First-principles data

With r2SCAN, we obtain for monoclinic ordered In0.125Ga0.875N (space group Cm) a volume per atom of 11.9 Å³/atom.
With r2SCAN+rVV10, we obtain for cubic Pb3GeSe4 (space group Pm-3m) a volume per atom of 27.4 Å³/atom.
Calculations on 1T-SnSe2 (space group P-3m1) with rev-vdW-DF2 yield a volume per atom of 26.3 Å³/atom. Experimentally, it has a volume of 25.73 Å³/atom (diffraction).
Calculations on monoclinic ZnSr2O3 (space group C2/c) with HSE06 yield a volume per atom of 15.2 Å³/atom.
With r2SCAN+U, we obtain for triclinic NbTiSbO6 (space group P-1) a volume per atom of 12.3 Å³/atom.
Calculations on monoclinic TiAg40Si7O32 (space group Cm) with r2SCANh yield a volume per atom of 14.2 Å³/atom.
With r2SCAN, we obtain for orthorhombic LuCaNaF6 (space group Imm2) a volume per atom of 12.9 Å³/atom.
With r2SCAN+rVV10, we obtain for hexagonal Bi5MnNd3 (space group P6_3/mcm) a volume per atom of 28.7 Å³/atom. Experimentally, Bi5MnNd3 (P63/mcm) has a volume of 28.09 Å³/atom (193 K, diffraction).
Calculations on monoclinic SnNa2Se3 (space group Cc) with r2SCAN+rVV10 yield a volume per atom of 30.0 Å³/atom.
With r2SCAN, we obtain for hexagonal Mn3N (space group P6_322) a volume per atom of 11.9 Å³/atom.
Calculations on tetragonal CdBeSi2As4 (space group I-42m) with HSE06 yield a volume per atom of 21.2 Å³/atom.
Calculations on monoclinic Zr2YN3 (space group C2/m) with r2SCAN yield a volume per atom of 12.8 Å³/atom.
Calculations on Y2Tc3Si4 (space group P21/c) with r2SCAN yield a volume per atom of 16.1 Å³/atom.
Calculations on orthorhombic GaCu2La2 (space group Cmmm) with r2SCAN yield a volume per atom of 22.5 Å³/atom.
With r2SCAN+rVV10, we obtain for monoclinic Ag8Cd4Ge3IrTe12Se4 (space group Cm) a volume per atom of 29.8 Å³/atom.
Calculations on tetragonal Nb3S2 (space group I4/mmm) with r2SCAN+D4 yield a volume per atom of 17.6 Å³/atom.